{"formula": "alpha-bismuth triborate", "xc": "GGA-PBE", "remark": "doubtful: it relaxed to a cell whose proportions differ from the given one's by over 8%; without LO-TO splitting", "highest-frequency Γ mode without LO–TO splitting [1/cm]": 1440, "experiment": "highest zone-centre phonon 1484 cm⁻¹ (single crystal, 300 K, polarized infrared reflectivity)"}
{"formula": "As2GaIn2P", "sg": "Cm", "case": "+2% biaxial strain in the (001) plane, other dimensions held", "xc": "SevenNet-l3i5 (machine-learned potential)", "remark": "without LO-TO splitting", "highest-frequency Γ mode without LO–TO splitting [1/cm]": 314}
{"formula": "Ga2SeTe", "sg": "R3m", "xc": "DFT-LDA", "remark": "without LO-TO splitting", "highest-frequency Γ mode without LO–TO splitting [1/cm]": 299}
{"formula": "yttrium orthoaluminate", "sg": "R-3c", "xc": "GGA-PBE", "remark": "without LO-TO splitting", "highest-frequency Γ mode without LO–TO splitting [1/cm]": 739}
{"formula": "t-hafnium oxide", "xc": "GGA-PBE", "remark": "without LO-TO splitting", "highest-frequency Γ mode without LO–TO splitting [1/cm]": 648, "experiment": "HfO2 (P21/c): highest zone-centre phonon 773 cm⁻¹ (Raman scattering)"}
{"formula": "NbO6Pb2Sc", "sg": "Pmm2", "xc": "GGA-PBEsol", "remark": "without LO-TO splitting", "highest-frequency Γ mode without LO–TO splitting [1/cm]": 732}
{"formula": "Fe2PdNi", "sg": "P3m1", "xc": "PET-OMat-S (machine-learned potential)", "remark": "without LO-TO splitting", "highest-frequency Γ mode without LO–TO splitting [1/cm]": 284}
{"formula": "AlAsBiIn", "sg": "Pmm2", "xc": "GGA-PBE", "remark": "without LO-TO splitting", "highest-frequency Γ mode without LO–TO splitting [1/cm]": 301}
{"formula": "BrCu2I", "sg": "R3m", "xc": "GGA-PBEsol", "remark": "without LO-TO splitting", "highest-frequency Γ mode without LO–TO splitting [1/cm]": 170}
{"formula": "Cu2GaInO4", "sg": "P-3m1", "xc": "GGA-PBEsol", "remark": "without LO-TO splitting", "highest-frequency Γ mode without LO–TO splitting [1/cm]": 724}
{"formula": "Ga2GeMgN4", "sg": "I-4", "case": "-1.5% biaxial strain in the (110) plane", "xc": "GGA-PBEsol", "remark": "without LO-TO splitting", "highest-frequency Γ mode without LO–TO splitting [1/cm]": 714}
{"formula": "AlN5Sc4", "sg": "R-3m", "xc": "PET-OMAD-S (machine-learned potential)", "remark": "without LO-TO splitting", "highest-frequency Γ mode without LO–TO splitting [1/cm]": 680}
{"formula": "AgBrClNa", "sg": "R3m", "xc": "GGA-PBEsol", "remark": "without LO-TO splitting", "highest-frequency Γ mode without LO–TO splitting [1/cm]": 168}
{"formula": "MoS4W", "case": "2D sheet", "xc": "GGA-PBE", "remark": "without LO-TO splitting", "highest-frequency Γ mode without LO–TO splitting [1/cm]": 447}
{"formula": "CsF6NaSn", "sg": "P3m1", "xc": "GGA-PBEsol", "remark": "without LO-TO splitting", "highest-frequency Γ mode without LO–TO splitting [1/cm]": 553}
{"formula": "SiGe", "sg": "Pmna", "case": "-1% biaxial strain in the (001) plane", "xc": "GGA-PBEsol", "remark": "without LO-TO splitting", "highest-frequency Γ mode without LO–TO splitting [1/cm]": 496, "experiment": "Si0.5Ge0.5 (diamond-type random alloy, Fd-3m): highest zone-centre phonon 490 cm⁻¹ (film, 300 K, Raman scattering)"}
{"formula": "Ge2Si", "sg": "Imm2", "case": "at 4 GPa", "xc": "GFN1-xTB (tight binding)", "remark": "without LO-TO splitting", "highest-frequency Γ mode without LO–TO splitting [1/cm]": 355}
{"formula": "GeO4Sn", "sg": "Cmmm", "case": "-3% uniaxial strain along [010]", "xc": "GGA-PBEsol", "remark": "without LO-TO splitting", "highest-frequency Γ mode without LO–TO splitting [1/cm]": 819}
{"formula": "lead zirconate", "sg": "Amm2", "xc": "GGA-PBEsol", "remark": "without LO-TO splitting", "highest-frequency Γ mode without LO–TO splitting [1/cm]": 556}
{"formula": "InGaTe2", "sg": "P4/mmm", "xc": "MACE-MPA-0 (machine-learned potential)", "remark": "without LO-TO splitting", "highest-frequency Γ mode without LO–TO splitting [1/cm]": 110}
{"formula": "C2Nb3V", "sg": "P3m1", "case": "+4.5% shear strain between [1-100] and [11-20]", "xc": "MACE-MPA-0 (machine-learned potential)", "remark": "without LO-TO splitting", "highest-frequency Γ mode without LO–TO splitting [1/cm]": 580}
{"formula": "AsB2Sb", "sg": "P-4m2", "case": "-1% biaxial strain in the (001) plane", "xc": "DFT-LDA", "remark": "without LO-TO splitting", "highest-frequency Γ mode without LO–TO splitting [1/cm]": 696}
{"formula": "AlAs2In2Sb", "sg": "Imm2", "xc": "r²SCAN", "remark": "without LO-TO splitting", "highest-frequency Γ mode without LO–TO splitting [1/cm]": 334}
{"formula": "Ge5Si", "sg": "Imm2", "case": "-0.75% biaxial strain in the (001) plane", "xc": "GFN1-xTB (tight binding)", "remark": "without LO-TO splitting", "highest-frequency Γ mode without LO–TO splitting [1/cm]": 316}
{"formula": "NiSiTa", "sg": "F-43m", "xc": "GGA-PBE", "remark": "without LO-TO splitting", "highest-frequency Γ mode without LO–TO splitting [1/cm]": 297}
{"formula": "Ti2P4Te", "sg": "P-6m2", "xc": "PET-OMAD-S (machine-learned potential)", "remark": "without LO-TO splitting", "highest-frequency Γ mode without LO–TO splitting [1/cm]": 494}
{"formula": "PtNiGe3", "sg": "P3m1", "xc": "SevenNet-0 (machine-learned potential)", "remark": "without LO-TO splitting", "highest-frequency Γ mode without LO–TO splitting [1/cm]": 178}
{"formula": "ClNZn2", "sg": "P3m1", "case": "+3% biaxial strain in the (0001) plane", "xc": "PBE+D3(BJ)", "remark": "without LO-TO splitting", "highest-frequency Γ mode without LO–TO splitting [1/cm]": 589}
{"formula": "AuRb5Sb2", "sg": "R-3m", "xc": "MACE-MPA-0 (machine-learned potential)", "remark": "without LO-TO splitting", "highest-frequency Γ mode without LO–TO splitting [1/cm]": 165}
{"formula": "Ag3NbS4", "sg": "P-43m", "xc": "r²SCAN", "remark": "without LO-TO splitting", "highest-frequency Γ mode without LO–TO splitting [1/cm]": 389}
{"formula": "CuPt-ordered InGaP2", "sg": "R3m", "xc": "GGA-PBE", "remark": "without LO-TO splitting", "highest-frequency Γ mode without LO–TO splitting [1/cm]": 339, "experiment": "InGaP2 (alloy, F-43m): highest zone-centre phonon 372 cm⁻¹ (infrared transmission)"}
{"formula": "SrAuBi", "sg": "P63/mmc", "xc": "SevenNet-l3i5 (machine-learned potential)", "remark": "without LO-TO splitting", "highest-frequency Γ mode without LO–TO splitting [1/cm]": 90}